SrPtO3 (Cmcm) was studied in B3LYP, where its calculated smallest direct gap equals 3.059 eV. Ba2ZrGeO6 (Fm-3m) was studied in DFT-HSE06, where its calculated smallest direct gap equals 5.757 eV. Within QSGW, KInCl4 (I-4, tetragonal) is found to have a calculated smallest direct gap of 7.460 eV. Within QSGW, CsCuC2 (P4/mmm) is found to have a calculated smallest direct gap of 4.668 eV. In2Al5P3As4 (R3m, rhombohedral) was studied in DFT-HSE06, where its calculated smallest direct gap equals 2.280 eV and its hole mass (harmonic mean over directions) equals 0.328 m_e. Within r2SCAN+D3(BJ), Mo3S3SeTe2 (Cm, monoclinic) is found to have a calculated smallest direct gap of 0.929 eV. YTlGeI6 (P312, trigonal) was studied in DFT-HSE06, where its calculated smallest direct gap equals 3.590 eV. Cu2CdGeS3Se (Cm) was studied in LC-ωPBE, where its calculated smallest direct gap equals 6.217 eV. Within DFT-HSE06, layered lithium niobite (uniaxial strain ε = +1% along [11-20]) is found to have a calculated smallest direct gap of 2.282 eV. Within DFT-HSE06, Na2InGaH4 (Amm2, orthorhombic) (under uniaxial strain of +2.4% in the [001] direction, other dimensions fixed) is found to have a calculated smallest direct gap of 1.489 eV, an energy relative to the unstrained cell of 1.183 meV/atom and a uniaxial stress, positive in tension of 0.943 GPa. indium tantalate (C2/m, monoclinic) (under uniaxial strain of +1.5% in the [010] direction, other dimensions fixed) was studied in RS-DDH, where its calculated smallest direct gap equals 6.390 eV. Within r2SCAN0, MgZnO2 (P4/mmm, tetragonal) is found to have a calculated smallest direct gap of 5.914 eV. In the lab, MgZnO2 (alloy, P63mc) shows a band gap of 4.5 eV (film).